Simulation summary

As measured, PrLuSe3 (Cmcm) has a = 4.005, b = 12.996, c = 9.865 Å (193 K, diffraction, on the paper's own axes). With r2SCAN+D3, we obtain for PrLuSe3 (space group Cmcm) an a of 4.017 angstrom, a unit-cell parameter b of 13.023 angstrom and a c-axis length of 9.919 angstrom.

Experimentally, KOs2O6 (Fd-3m) has a = 10.099 Å (β-pyrochlore). With RPBE, we obtain for pyrochlore KOs$_{2}$O$_{6}$ an a of 10.254 angstrom.

Experiment gives Mg3Sb2 (P-3m1) a = 4.54, c = 7.23 Å (trigonal). With r²SCAN, we obtain for Mg3Sb2 (space group P-3m1) an a of 4.560 angstrom and a c-axis length of 7.244 angstrom.

With PBE+D3, we obtain for K3SmAs2S8 (space group C2/c) an a of 10.315 angstrom, a unit-cell parameter b of 18.528 angstrom, a c-axis length of 8.780 angstrom and a ∠(a, c) of 116.65 deg.

As measured, SiP2 (Pa-3) has a = 5.704 Å (cubic pyrite-type, powder X-ray diffraction). Calculations on pyrite-type SiP2 (space group Pa-3) with PBE0 yield an a of 5.689 angstrom.

When MnFe2O4 (Fd-3m) is measured, a = 8.457 Å (spinel). Calculations on spinel MnFe$_{2}$O$_{4}$ with PBE yield an a of 8.447 angstrom.

Measurements on NiSO4·H2O (C2/c) find a = 6.829, b = 7.605, c = 7.463 Å (monoclinic kieserite type (alpha), single crystal, 293 K, C2/c setting, single-crystal XRD, on the paper's own axes). With HSE06, we obtain for dwornikite (NiSO$_{4}$·H$_{2}$O) an a of 6.744 angstrom, a unit-cell parameter b of 7.754 angstrom, a c-axis length of 7.454 angstrom and a ∠(a, c) of 116.16 deg.

Experiment gives RbTbSe2 (R-3m) a = 4.22, c = 23.631 Å (153 K, diffraction). Calculations on RbTbSe2 (space group R-3m) with HSEsol yield an a of 4.191 angstrom and a c-axis length of 23.571 angstrom.